Calculated properties

With PBE0@PBE, we obtain for Zr2HgCdS6 (space group R32) (-0.8% biaxial strain in the (0001) plane) a calculated Eg (direct) of 3.014 eV.
With rev-vdW-DF2, we obtain for GeBiSb3S7 (space group P3m1) a calculated Eg (direct) of 0.391 eV.
With LDA, we obtain for Y4AsO4Cl (space group P2/m) (+1% uniaxial strain along [010]) a calculated Eg (direct) of 1.305 eV.
Calculations on Sn4AsF4Cl (space group Cm) with MS2 yield a calculated Eg (direct) of 0.566 eV.
Calculations on Al4AsP3 (space group P-43m) with PBEsol yield a calculated Eg (direct) of 1.142 eV.
With r2SCAN+rVV10, we obtain for MoSnS2Se2 (space group P-6m2) (at 6 GPa) (remark: doubtful: the gap is so narrow that the bands may be crossed or inverted) a calculated Eg (direct) of 1.378 eV.
As measured, Cs2SnCl6 (Fm-3m) has an optical gap of 4.39 eV (powder, UV-vis absorption edge). With GW (G₀W₀@PBE), we obtain for vacancy-ordered double perovskite cesium hexachlorostannate a calculated Eg (direct) of 5.256 eV.
With PBEsol, we obtain for Mg4SSe2Te (space group Pmm2) a calculated Eg (direct) of 1.897 eV.